Calculated properties

rhombohedral scandium gallium carbide (Sc2GaC) (space group R3m, No. 160), keeping the Ti2GaC lattice
functional: DFT (r2SCAN)
in-plane ρ_0 × λ (⊥ c): 12.08 10⁻¹⁶ Ω m²
(ρλ)_c: 19.95 10⁻¹⁶ Ω m²

rhombohedral nickel zirconium fluoride (NiZrF6) (space group R-3, No. 148)
functional: hybrid DFT (HSE06)
volume per atom: 16.1 Å3/atom

tetragonal intermetallic W2Cu3Zn (space group P4/mmm, No. 123)
functional: optB86b-vdW
computed band gap: 0.00 eV

monoclinic zinc cadmium gallium oxide (ZnCdGa4O8) (space group C2/m, No. 12)
functional: hybrid DFT (HSE06)
ΔE_f: -1.70 eV/atom

cubic intermetallic Sr2Rh (space group Fm-3m, No. 225)
functional: DFT (LDA)
volume per atom: 29.5 Å3/atom

rhombohedral zirconium selenide (ZrSe2) (space group R-3m, No. 166), under biaxial strain of -1.5% in the (0001) plane
functional: BEEF-vdW
volume per atom: 27.9 Å3/atom

rhombohedral intermetallic PdCu2Sn4 (space group R-3m, No. 166)
functional: rVV10
remark: doubtful: it includes the strain energy of another functional's geometry
ΔE_f: -0.09 eV/atom

trigonal intermetallic Al3Co2 (space group P-3m1, No. 164)
functional: EAM (force field)
bulk modulus: 143 GPa

cubic lanthanum zirconium oxide (La3ZrO) (space group Pm-3m, No. 221)
functional: mTASK
density of states N(E) averaged over approximately E_F ± 0.2 eV: 0.788 states/eV per atom

hexagonal intermetallic ZnZr6Sn (space group P-6m2, No. 187)
functional: hybrid DFT (HSE06)
density of states N(E) averaged over approximately E_F ± 0.2 eV: 0.503 states/eV per atom

theta-Al2O3 (space group C2/m)
functional: MS-B86bl
computed minimum direct band gap: 5.565 eV
measured: Al2O3 (α, R-3c): band gap = 8.8 eV (300 K)

monoclinic Ti2TaMoNb2C6 (space group C2, No. 5), under biaxial strain of -0.5% in the (001) plane
functional: DFT (r2SCAN)
lattice parameter a: 5.368 Å
lattice constant b: 9.306 Å
unit-cell parameter c: 5.408 Å
volumetric mass density: 8.212 g/cm^3
⟨d_NN⟩: 2.179 Å
smallest first-neighbour distance of titanium: 2.168 Å

orthorhombic intermetallic RuAl2 (space group Fddd, No. 70), [010] axis strained uniaxially by -1.5%
functional: LAK
computed minimum direct band gap: 1.368 eV

cubic cesium tungsten bromide (Cs2WBr6) (space group Fm-3m, No. 225)
functional: DFT (r2SCAN)
remark: doubtful: a missing or small moment may come from starting with too little spin, or none
volume per atom: 34.7 Å3/atom
measured: volume = 34.34 Å³/atom (diffraction)

orthorhombic Hf2CN (space group Pnnm, No. 58)
functional: DFT (r2SCAN)
dimensionless electron–phonon coupling λ_el-ph: 0.558
electron mean free path at 300 K: 5.007 nm

MgZrF6 (space group Fm-3m)
functional: evGW@r²SCAN
computed band gap: 12.73 eV